Calculated properties

formula, space group, experiment, functional, result
Ga2InRhSc4, "R-3m, #166", -, DFT (r2SCAN), CIE L* 73; redness (a*) 2; b* value -1; chroma (C*ab) 2
La4N2Te3, Pnma, -, r2SCAN+rVV10, shear modulus μ 25.2 GPa; elastic modulus 65.3 GPa; Poisson coefficient 0.30; crystallographic density Dx 6.24 g cm⁻³; K 53.7 GPa; universal anisotropy index A^U 0.20
Ni2Rh6W, "C2/m, #12", -, DFT (r2SCAN), W 5d electron count per atom (filled states) 4.8; occupied W 5d band centre relative to EF -3.52 eV; Ni 3d electron count per atom (filled states) 8.8; occupied Ni 3d band centre relative to EF -1.93 eV; Rh 4d electron count per atom (filled states) 8.2; occupied Rh 4d band centre relative to EF -3.10 eV
Mn4O12P3Rb, "Pnnm, #58", volume = 13.31 Å³/atom (diffraction), r2SCAN+U, cell volume per atom 13 Å³/atom
MgRu6Zr5, "Immm, #71", -, DFT (r2SCAN), DOS(EF) 0.33 per eV per atom
Gd4K2Na2Nb2O13, "C2/c, #15", -, r2SCAN shifted to the HSE06 gap, "E_onset (direct absorption, α = 1/μm) 5.57 eV; calculated absorption onset energy minus bandgap 0.08 eV; E_onset (direct absorption, α = 10/μm) 5.80 eV; direct optical absorption coefficient α at λ = 589 nm 0.00 per μm; ideal solar conversion efficiency of a 0.5 micron thick PV cell without phonon-assisted absorption 0.0 %"
BF5Mn, "C2/c, #15", -, r2SCAN+U, Néel temperature TN 8.9 K; T_MFA 39 K; Curie-Weiss temperature θCW -40 K; spin-wave bandwidth 4.1 meV; maximum magnon propagation speed 2.3 km s⁻¹; lowest magnon velocity 0.13 km s⁻¹
KBrO4, Pnma, -, DFT (r2SCAN), bulk modulus 20 GPa
AsNi4, "I4/m, #87", -, DFT (r2SCAN), magnitude of the As quadrupole coupling constant 28.3 MHz; highest As NQR frequency 14.1 MHz
Ag2GeHgS4, "I-42m, #121", -, DFT (r2SCAN), Vzz(S) 12.3 ×10²¹ V/m²; asymmetry parameter of the electric field gradient at S 0.71; magnitude of the S quadrupole coupling constant 20.7 MHz; highest S NQR frequency 11.2 MHz
Fe3Li4O16Sn2V3, "P1, #1", -, r2SCAN+U, magnitude of the Fe spin magnetic moment with spin-orbit coupling 3.97 Bohr magnetons
Ag2F8FeSr, "P2/m, #10", -, hybrid DFT (HSE06), calculated band gap 0.9 eV
MgPt3Sc2, "P4/mmm, #123", -, DFT (r2SCAN), DOS(EF) 0.43 per eV per atom
Ni12Pd2Ge7, P-6, -, DFT (r2SCAN), Ni 3d electron count per atom (filled states) 8.9; occupied Ni 3d band centre relative to EF -1.96 eV; Pd 4d electron count per atom (filled states) 9.3; occupied Pd 4d band centre relative to EF -3.22 eV; Ge 4s electron count per atom (filled states) 1.5; occupied Ge 4s band centre relative to EF -9.76 eV
F6HgScTl, "P312, #149", -, hybrid DFT (HSE06), calculated band gap 4.2 eV
FrNaH2, P4/nmm, -, DFT (r2SCAN), E above hull 3 meV per atom; crystallographic density Dx 4.40 g cm⁻³; formation enthalpy with spin-orbit coupling -0.237 eV per atom
1T-tin disulfide, -, "refractive index = 2.85 (in the basal plane), refractive index = 2.16 (along c)", r2SCAN+rVV10 shifted to the HSE06 gap, index of refraction at 589 nm for light polarized perpendicular to the c-axis 2.87; index of refraction for c-polarized light (589 nm) 2.77
AgGa5Zn6, "Pmmm, #47", -, DFT (r2SCAN), spectral width of the indefinite-permittivity range 0.00 eV; average interband dielectric loss factor ε″ over the 800–2500 nm band 67
Ag2F7Pb2Rb, "Immm, #71", -, hybrid DFT (HSE06), calculated Eg^dir 4.28 eV; calculated band gap with SOC 2.71 eV; calculated lowest direct bandgap including spin-orbit interaction 4.19 eV
Ga2IrRh, "P4/mmm, #123", -, DFT (r2SCAN), single-crystal elastic constant C11 314 GPa; single-crystal elastic constant C12 188 GPa; single-crystal elastic constant C13 184 GPa; single-crystal elastic constant C33 310 GPa; single-crystal elastic constant C44 77.7 GPa; single-crystal elastic constant C66 79.5 GPa
RbPaNb2O8, P-3m1, -, DFT (r2SCAN), Nb 4d electron count per atom (filled states) 2.6; band center ε_4d − E_VBM of occupied Nb states -2.53 eV; O 2p electron count per atom (filled states) 4.7; band center ε_2p − E_VBM of occupied O states -1.55 eV
CuNPdSr2, "P4/mmm, #123", -, DFT (r2SCAN), absorptive part of the interband relative permittivity at 3 eV 9.3; absorptive part of the interband relative permittivity at 5 eV 2.8
Ag2Fr2HfSe4, "C222, #21", -, r2SCAN+rVV10, E above hull 0.0 meV per atom; crystallographic density Dx 6.68 g cm⁻³; formation enthalpy with spin-orbit coupling -1.125 eV per atom
CrNi7, Fm-3m, -, DFT (r2SCAN), single-crystal elastic constant C11 285 GPa; single-crystal elastic constant C12 160 GPa; single-crystal elastic constant C44 144 GPa